Calculated properties

HSE06 hybrid DFT gives the indium aluminum arsenide In3AlAs4 in Cm a calculated bandgap energy of 0.98 eV.
HSE06@PBE gives cubic potassium hexachlorostannate in Fm-3m a calculated bandgap energy of 3.78 eV.
r2SCAN meta-GGA gives hcp La in P63/mmc (+2% biaxial strain in the (0001) plane) a calculated bandgap energy of 0.00 eV. Measurements on unstrained La (Fm-3m) find a band gap of 0 eV (a metal, no gap).
HSE06@PBE gives MoSeTe in P-6m2 a calculated bandgap energy of 1.05 eV.
DFT (PBEsol) predicts that SnGeSi2O8 in Imm2 (at 5 GPa) has a calculated bandgap energy of 2.80 eV.
HSE06 hybrid DFT predicts that BN in Fm-3m has a calculated bandgap energy of 2.13 eV. In the lab, BN (P63/mmc) shows an optical gap of 5.96 eV (deep-UV photoluminescence).
optB88-vdW predicts that Sn2SSe3 in P3m1 has a calculated bandgap energy of 0.47 eV.
DFT-LDA predicts that Ga4As3N in P-43m has a calculated bandgap energy of 0.00 eV.